Simulation summary

With r2SCAN, we obtain for Ba3LaAlGeO8 (Pc) a magnetization M of 0.00 Bohr magnetons per atom. Calculations on orthorhombic yttrium trifluoride with Boltzmann equation in r2SCAN yield a fraction of the phonon thermal conductivity carried by interband tunneling at 300 K (r2SCAN BTE) of 12.00 %, a κ$_{ph}$ anisotropy ratio (max/min, 300 K, r2SCAN-BTE) of 1.57, a r2SCAN BTE phonon thermal conductivity κ$_{ph}$ in the direction of poorest heat conduction at 300 K of 3.17 W/(m K), a r2SCAN BTE mode-averaged phonon linewidth normalized by frequency at 300 K of 2.50 %, an isotropic average of the lattice thermal conductivity tensor at 300 K (Boltzmann transport, r2SCAN meta-GGA) of 4.37 W/(m K) and an average lattice thermal conductivity at 300 K for a grain size of 20 nm (r2SCAN) of 2.7 W/(m K). With r2SCAN+rVV10, we obtain for Ag1 Cd1 Hg1 In1 S4 (Pc) an atomic volume of 24.8 Å3/atom. Calculations on the (110) CuAu-type MgIn surface with r2SCAN+rVV10 yield a surface energy per unit area of 0.78 J/m^2. Calculations on PbPtSe3 (P21/m) with Boltzmann equation in r2SCAN+rVV10 (remark: without scattering by electrons; metallic, and in good metals electrons carry most of the heat; the lattice part leaves out scattering by electrons, so may be too high) yield a κ$_{ph}$ anisotropy ratio (max/min, 300 K, r2SCAN-BTE) of 10.63, a r2SCAN BTE phonon thermal conductivity κ$_{ph}$ in the direction of poorest heat conduction at 300 K of 0.68 W/(m K) and an isotropic average of the lattice thermal conductivity tensor at 300 K (Boltzmann transport, r2SCAN meta-GGA) of 3.44 W/(m K). With r2SCAN, we obtain for Cl3 In1 Ta1 (R$\bar{3}$) a calculated density of 5.02 g/cm^3, a ΔE vs. competing phases of 50 meV atom⁻¹ and a cohesive energy of the solid of 4.09 eV per atom. With r2SCAN, we obtain for Al2 As6 Ga3 Zn1 (P31m) a hyperbolic bandwidth of 0.00 eV, a metric chroma (C*) of 11, a L* of 57, a CIELAB a* of 1, a b* of -11 and a lowest plasma energy ħω_p over all polarisations of 2.22 eV. Calculations on Al1 Au3 Cu1 Ga3 Te8 (P$\bar{4}$) (temperature: 600, bands: hse06, carriers: holes, doping: 19) with AMSET without the carriers' screening of phonons (r2SCAN's bands fitted to HSE06's, with spin-orbit coupling) yield a thermoelectric power from AMSET for 10¹⁹ holes/cm³ at 600 K of 343 μV K⁻¹, a maximum p-type power factor at 600 K from AMSET of 21.5 μW/(cm K²), a (S²σ)_max for hole doping along the highest-PF axis (AMSET, T = 600 K) of 22.8 μW/(cm K²), a ratio of the maximum p-type power factor along the best axis to the worst-axis power factor at the same carrier concentration (AMSET, 600 K) of 1.2 and a dimensionless figure of merit at 600 K, optimized over hole concentration, for an assumed phonon thermal conductivity of 0.80. Calculations on N1 Os2 W2 (R$\bar{3}$m) with vdW-DF-cx yield a calculated density of 19.83 g/cm^3, a ΔE vs. competing phases of 59 meV atom⁻¹ and a density of states at the Fermi level of 0.59 per eV per atom. Calculations on Li3 Se4 (P1) with r2SCAN+rVV10 yield a bulk modulus B of 27 GPa. With PBEsol, we obtain for Co3 Ge1 Mn3 P1 Si1 (P$\bar{6}$) an e-ph-limited resistivity at 300 K, minimised over current direction of 32.11 uOhm cm, a mean spin polarization of the phonon-limited electrical conductivity of 75 %, an unsigned mean current spin polarisation with phonon scattering alone of 75 % and a max. current spin polarization P$_{max}$ over all directions (e–ph scattering only) of 88 %. Calculations on the (211) surface of La4As3 (I-43d) (another cut) with r2SCAN+rVV10 yield a surface energy per unit area of 1.12 J/m^2. Calculations on Co3 Ge1 Si5 (P3m1) with r2SCAN yield an ω$_{p}$,mid/ω$_{p}$,max (principal values) of 1, a flat-surface absorptance averaged over the solar spectrum of 43 %, a visible light transmission (VLT) at 10 nm film thickness of 53 %, a plasmonic figure of merit −ε′/ε″ at 555 nm of 0.00, a reflectance R at λ = 555 nm of 28 % and a reflectance difference between polarizations at 555 nm of 0 points. With r2SCAN+rVV10, we obtain for Ga15 P5 Se11 (Cm) an atomic volume of 23.0 Å3/atom. Calculations on Br5 Na2 Sb1 (P$\bar{1}$) with r2SCAN yield an ε$_{elec}$ from r2SCAN of 3.82. With r2SCAN, we obtain for MgCo (Fd-3m) a calculated density of 4.54 g/cm^3, a ΔE vs. competing phases of 42 meV atom⁻¹, a cohesive energy of the solid of 3.18 eV per atom and a density of states at the Fermi level of 0.75 per eV per atom. Calculations on Li2 Se2 Si1 Sr1 Te2 (Fmm2) with r2SCAN+rVV10 yield a bulk modulus B of 31 GPa. With Boltzmann equation in the hybrid HSE06, we obtain for C2 Co3 O10 Se2 (C2/m) (remark: without scattering by spins) an anisotropy factor κ$_{lat}$(max)/κ$_{lat}$(min) at T = 300 K from the BTE with the HSE06 hybrid functional of 2.32, a lowest principal lattice thermal conductivity κ$_{lat}$ at T = 300 K with the HSE06 hybrid functional of 1.80 W/(m K) and a direction-averaged lattice thermal conductivity κ$_{lat}$ at 300 K from the HSE06 phonon BTE of 2.99 W/(m K). In the lab, Mg1 O3 Zn2 (alloy, P63mc) shows a band gap of 3.99 eV (film, optical transmission). With r2SCAN, we obtain for Mg1 O3 Zn2 (P6$_{3}$mc) a calculated E$_{g}$ of 1.88 eV. Calculations on the (110) surface of Ruddlesden-Popper Sr2TiO4 (I4/mmm) with r2SCAN yield a surface energy per unit area of 1.00 J/m^2. With an independent-particle absorption spectrum (r2SCAN, shifted to HSE06's gap), we obtain for N1 O5 Ta2 Y1 (Pc) (gap: HSE06, wavelength: 589, thickness: 500) a calculated absorption onset offset E$_{onset}$ − E$_{g}$ of 0.03 eV, a refractive index at 589 nm of 2.32 and a birefringence at 589 nm of 0.012. With r2SCAN, we obtain for Ba2 Cr1 K1 Nb1 O9 Re1 (P6$_{3}$mc) a bulk modulus B of 139 GPa. Calculations on Ag2 I3 Rb1 (Pmn2$_{1}$) with r2SCAN+rVV10 yield a formation energy from the elements of -0.70 eV per atom. Calculations on S2 Te7 (C2) with HSE06 yield a calculated E$_{g}$ of 1.08 eV. As measured, Hg2 K1 (Imma) has a density of 7.95 g/cm³ (α, Hg2 K1 type, orthorhombic). With r2SCAN, we obtain for Hg2 K1 (Imma) a calculated density of 7.68 g/cm^3, a ΔE vs. competing phases of -15 meV atom⁻¹, a cohesive energy of the solid of 0.89 eV per atom and a density of states at the Fermi level of 0.54 per eV per atom. Calculations on the (001) surface of Mg5Ag2Sb4 (I-4) with r2SCAN yield a surface energy per unit area of 0.55 J/m^2. With r2SCAN, we obtain for CuFeSeS (Pmm2) (temperature: 300) a proportion of the scattering of heat-conducting phonons due to four-phonon processes at 300 K with the r²SCAN meta-GGA of 22 % and a MFP below which phonons contribute 50% of κ$_{lat}$ at 300 K (r²SCAN, BTE) of 154.9 nm. Measurements on Cd0.8Zn0.2O (alloy, Fm-3m) find an optical gap of 2.52 eV (film, Optical gap). Calculations on Cd4 O5 Zn1 (R3m) with HSE06 yield a calculated lowest direct bandgap of 1.10 eV, a calculated density of 6.41 g/cm^3 and a ΔE vs. competing phases of 60 meV atom⁻¹. With Boltzmann equation in PET-OMat, on a structure that the potential relaxed and DFT didn't, we obtain for CuVO2 (R-3m) (temperature: 300, grain: 50) a direction-averaged κ$_{L}$ for 50 nm grains at 300 K from the phonon BTE with an MLIP of 10.26 W/(m K). Calculations on AgGaSn2P4 (I-4) (temperature: 300, grain: 50) with r2SCAN yield a lattice thermal conductivity along [001] at 300 K obtained by solving the BTE with r2SCAN force constants of 13.96 W/(m K) and a fraction of bulk lattice thermal conductivity retained at a grain size of 50 nm at 300 K (r2SCAN) of 26 %. Calculations on Li2 N4 Sr1 Zr2 (R$\bar{3}$m) (temperature: 300, bands: hse06, carriers: electrons, doping: 19) with r2SCAN's bands fitted to HSE06's (with spin-orbit coupling) yield a HSE06+SOC band gap of the bands used of 1.73 eV. As measured, MgSiO3 (enstatite, Pbca) has a thermal conductivity of 4.47 W/(m K) (293 K). With Boltzmann equation in the hybrid HSE06, we obtain for MgSiO$_{3}$ (magnesium metasilicate) (Pbcn) a coherence (tunnelling) conductivity normalised to total κ$_{L}$ at 300 K (HSE06 + BTE) of 18.09 %, an anisotropy factor κ$_{lat}$(max)/κ$_{lat}$(min) at T = 300 K from the BTE with the HSE06 hybrid functional of 2.53, a lattice thermal conductivity along the least conductive direction at 300 K (BTE, HSE06) of 2.97 W/(m K), a mean relative phonon linewidth at 300 K (BTE, HSE06) of 1.84 % and an average lattice thermal conductivity at 300 K (HSE06) of 4.5 W/(m K).